DFT results

r2SCAN predicts that Ni3CrSe4 in P-43m has a V/N of 19.6 Å³ per atom.
r²SCAN+U predicts that tetragonal CrInAsO6 in No. 102 has a V/N of 10.4 Å³ per atom.
r²SCAN+U predicts that triclinic V2O3 in No. 1 has a V/N of 10.4 Å³ per atom. Experiment gives V2O3 (R-3c) a volume of 9.88 Å³/atom (diffraction).
r2SCAN gives tetragonal Ag3Y in No. 139 a V/N of 20.1 Å³ per atom.
r2SCAN gives orthorhombic FeY2B6 in No. 55 a V/N of 10.3 Å³ per atom.
r2SCAN gives orthorhombic Ca3Sr4 in No. 71 a V/N of 50.0 Å³ per atom.
r²SCAN+U gives trigonal PuSrRbCl6 in No. 163 a V/N of 36.3 Å³ per atom.
r²SCAN+rVV10 predicts that rhombohedral Bi2HgNa4 in No. 166 has a V/N of 34.8 Å³ per atom.
r²SCAN+rVV10 gives monoclinic In6IBr5 in No. 12 a V/N of 33.9 Å³ per atom.
r2SCAN predicts that orthorhombic Pd6Mg2P in No. 71 has a V/N of 16.0 Å³ per atom.
r2SCAN predicts that monoclinic PtRhNi in No. 8 has a V/N of 13.4 Å³ per atom.
r²SCAN+rVV10 predicts that rhombohedral ordered Mg0.5Hg0.5Te in No. 160 has a V/N of 34.0 Å³ per atom.
r²SCAN+rVV10 gives trigonal CeNa2As2 in No. 164 a V/N of 25.3 Å³ per atom.
r2SCAN predicts that SrPd2As2 in P4/mmm has a V/N of 20.2 Å³ per atom.
r²SCAN+rVV10 predicts that YTe in P-6m2 has a V/N of 29.3 Å³ per atom. When YTe (Fm-3m) is measured, the volume is 28.57 Å³/atom (diffraction).
r²SCAN+rVV10 predicts that orthorhombic CuCsO in No. 63 has a V/N of 25.2 Å³ per atom. When it is measured, the volume is 25.60 Å³/atom (diffraction).
r2SCAN predicts that Mg3RuRh2In3 in P-62m has a V/N of 17.8 Å³ per atom.
r2SCAN predicts that ErScS3 in Pnma has a V/N of 21.0 Å³ per atom.
r²SCAN+rVV10 gives orthorhombic GdCeSe3 in No. 62 a V/N of 26.0 Å³ per atom.
r2SCAN predicts that monoclinic Pt3CrV in No. 15 has a V/N of 14.6 Å³ per atom.
r2SCAN gives monoclinic Cu2Eu2CaO6 in No. 15 a V/N of 12.6 Å³ per atom. When it is measured, the volume is 12.38 Å³/atom (diffraction).
r2SCAN predicts that monoclinic PmRb3F6 in No. 14 has a V/N of 21.6 Å³ per atom.
r2SCAN predicts that tetragonal ZnCuNb2 in No. 123 has a V/N of 15.3 Å³ per atom.
r2SCAN gives YRh2Si2 in I4/mmm a V/N of 16.2 Å³ per atom.
r2SCAN predicts that Rb2MgH3F in Immm has a V/N of 17.2 Å³ per atom.
r²SCAN+rVV10 gives CmSeI in Pmmn a V/N of 36.7 Å³ per atom.
r2SCAN gives trigonal PdCeF6 in No. 163 a V/N of 15.9 Å³ per atom.
r²SCAN+rVV10 predicts that rhombohedral OsLa7Cl12 in No. 148 has a V/N of 32.1 Å³ per atom.
r²SCAN+rVV10 gives orthorhombic SnCdSbAs in No. 24 a V/N of 31.1 Å³ per atom.
r2SCAN gives orthorhombic SnNiLaSi in No. 63 a V/N of 20.8 Å³ per atom.
r²SCAN+U predicts that Cr5O8 in C2/m has a V/N of 9.8 Å³ per atom.
r2SCAN predicts that orthorhombic MnSm2LiS5 in No. 36 has a V/N of 19.6 Å³ per atom.